Within SevenNet-l3i5 (machine-learned potential), Cs2BiPb3 (R-3m, rhombohedral) is found to have a volume of 39.8 Å³ per atom. Within PET-MAD-S 1.6 (machine-learned potential), GaBP2 (P3m1, trigonal) is found to have a B0 of 112 GPa. MgO2 (P42/mnm) was studied in MACE-MPA-0 (machine-learned potential), where its formation enthalpy equals -1.22 eV/atom. Experimentally, MgO2 (Pa-3) has a formation enthalpy of -148.9 kcal/mol, or -2.152 eV/atom (298 K). Within PBE, ordered Si0.5Ge0.5 (Cm, monoclinic) is found to have a hole effective mass (harmonic mean over directions) of 0.129 m₀. Within Tersoff (force field), 51R-silicon carbide (ε_biax = +1.5% in the (0001) plane) is found to have an E(ε) − E(0) of 8.343 meV per atom and a half-trace of the in-plane stress tensor (compression negative) of 8.576 GPa. Within LDA, LiRhSc2 (Fm-3m, cubic) is found to have a formation enthalpy of -0.58 eV/atom. Within EAM (force field), ZrW2 (Fd-3m, cubic) is found to have a volume of 18.5 Å³ per atom. In the lab, it shows a volume of 18.36 Å³/atom (diffraction). rock-salt scandium mononitride (Fm-3m, cubic) was studied in LDA, where its DOS near EF (about ±0.2 eV) equals 0.035 states/eV per atom, its Hill shear modulus equals 172.2 GPa, its VRH Young's modulus equals 409.9 GPa, its C11 equals 445.9 GPa, its C12 equals 108.0 GPa and its C44 equals 174.4 GPa.